| Formula | Space group | Case | Method | Remark | Volume per atom [Å^3/atom] | experiment |
|---|---|---|---|---|---|---|
| ZnPbO₂ (zinc lead oxide) | P4mm, #99 | P = 3 GPa | GGA-PBEsol | - | 15 | - |
| Cs2RbTaSe8 | I-42m | - | LDA | - | 30 | - |
| In₈TeSSe₆ | R3m, #160 | (0001)-plane biaxial strain: -3% | PBE+D3(BJ) | - | 29 | - |
| Cd₃ZnS₂Se₂ | Pm, #6 | +0.75% uniaxial strain parallel to [010] | PET-MAD-S 1.6 (machine-learned potential) | - | 26 | - |
| GaAlN2 | Cm | -2% biaxial strain in the (100) plane | PET-OMat-S (machine-learned potential) | - | 11 | - |
| B3NP2 | P3m1 | +0.75% uniaxial strain along [11-20] | GFN1-xTB (tight binding) | - | 10 | - |
| alpha-NaFeO2 | R-3m | - | SevenNet-l3i5 (machine-learned potential) | not the ground state | 11 | NaFeO2 (Pna21): volume 13.60 Å³/atom (diffraction) |
| MoAsF | R3m, #160 | +2.25% uniaxial strain parallel to [11̄00] | rVV10 | - | 17 | - |
| InGa₃N₄ (indium gallium nitride) | Pm, #6 | -2% uniaxial strain parallel to [010] | GFN1-xTB (tight binding) | - | 14 | - |
| ZnGaPS | R3m, #160 | - | GGA-PBEsol | - | 20 | - |
| rhombohedral CsGeBr3 | R3m | - | PBEsol+D3(BJ) | doubtful: this method may have relaxed the cell to another structure than the given one | 31 | - |
| monoclinic Ag₃VO₄ | - | - | PET-MAD-S 1.6 (machine-learned potential) | - | 14 | volume 14.55 Å³/atom (153 K, diffraction) |